Task: estimate the PET-OMat-S (machine-learned potential) result for ZnSiSbAs [I212121] (1 + 1 superlattice).
Answer: formation energy -0.05 eV/atom

Measurements on VRh (P4/mmm) find a volume of 13.58 Å³/atom (diffraction).
Q: What does r2SCAN+SOC give for VRh [Cmmm]?
A: The volume is 13.4 Å³/atom.

Task: estimate the r²SCAN result for Au8CuAgIn2 [Pmma] (2 + 2 superlattice).
Answer: volume 17.8 Å³/atom

Experiment gives DyH3 (P-3c1) a bulk modulus of 82 GPa (compression in silicone oil).
Q: What does MACE-MPA-0 (machine-learned potential) give for dysprosium trihydride [P63/mmc]?
A: The bulk modulus is 96 GPa.

Task: estimate the r²SCAN result for ordered ZrIn0.5Al0.5 [Cmmm].
Answer: formation energy -0.44 eV/atom

Task: estimate the r2SCAN+SOC result for MgHfNbC [P2/c] (2 + 2 superlattice).
Answer: volume 16.9 Å³/atom

Task: estimate the WC result for ordered CeSeBr0.5Cl0.5 [P-4m2] (1 + 1 superlattice).
Answer: calculated band gap 0.00 eV

Task: estimate the MACE-MPA-0 (machine-learned potential) result for Co2Zn2SnGe [Amm2] (1 + 1 superlattice).
Answer: elastic Debye temperature 336.4 K

Task: estimate the HSE03 result for MgIr2CoC [P4/mmm].
Answer: density of states within about 0.4 eV of the Fermi level 0.250 states/eV per atom and spin polarisation near the Fermi level -46.55 %

Q: What does r²SCAN give for Zr3In [Pm-3n]?
A: The calculated band gap is 0.00 eV.

Task: estimate the HISS result for PtPdNiGa [Pmmm].
Answer: calculated band gap 0.00 eV

Q: What does GGA-PBEsol give for MoRh [P4/mmm]?
A: The formation energy is -0.20 eV/atom.

Q: What does r²SCAN give for Sc2Co3Ir3B4 [P6/mmm] (2 + 2 superlattice)?
A: The volume is 11.7 Å³/atom.

Measurements on Ag (Fm-3m) find a shear modulus of 30 GPa (polycrystal, annealed, commercial purity) and a Young's modulus of 75 GPa (annealed).
Q: What does PET-MAD-S 1.6 (machine-learned potential) give for hcp Ag [P63/mmc]?
A: The shear modulus (Hill average) is 30.70 GPa, the Young's modulus (Hill average) is 81.90 GPa, the elastic constant C11 is 131.8 GPa, the elastic constant C12 is 67.29 GPa, the elastic constant C13 is 51.50 GPa and the elastic constant C33 is 135.0 GPa.

Q: What does GGA-PBEsol give for ordered Cs0.5K0.5TlPb [P4mm]?
A: The density of states within about 0.4 eV of the Fermi level is 0.377 states/eV per atom.

Task: estimate the r²SCAN result for Zr2PtCo3Si2Ge2 [Pm] (2 + 2 superlattice).
Answer: formation energy -0.64 eV/atom